DFT results

Ag2AlBS4 [I-4] / r2SCAN / volume 18.6 Å³/atom
tetragonal Cr5B2P [I4/mcm, no. 140] / r2SCAN / volume 10.1 Å³/atom
tetragonal Ag2CdSiSe4 [I-42m, no. 121] / r2SCAN+rVV10 / volume 25.3 Å³/atom
D019 Fe3Sn [P63/mmc, no. 194] / r2SCAN / volume 14.2 Å³/atom; vs lab value: volume = 13.98 Å³/atom (diffraction)
cubic ordered Mg0.75Zn0.25S [P-43m, no. 215] / HSE06 / volume 22.0 Å³/atom
orthorhombic HfAs [Cmcm, no. 63] / rev-vdW-DF2 / volume 19.2 Å³/atom
InTa2Se4 [P-6m2] / r2SCAN / volume 23.7 Å³/atom
trigonal NaCu3S3 [P-31m, no. 162] / r2SCAN / volume 18.0 Å³/atom
orthorhombic Pt2RhGe [Fmmm, no. 69] / r2SCAN / volume 14.8 Å³/atom
monoclinic MgSc2Te4 [C2/m, no. 12] / r2SCAN+rVV10 / volume 28.7 Å³/atom
orthorhombic Tm5URu6 [Immm, no. 71] / r2SCAN / volume 18.5 Å³/atom
BaCdF4 [Cmc21] / r2SCAN+rVV10 / volume 16.6 Å³/atom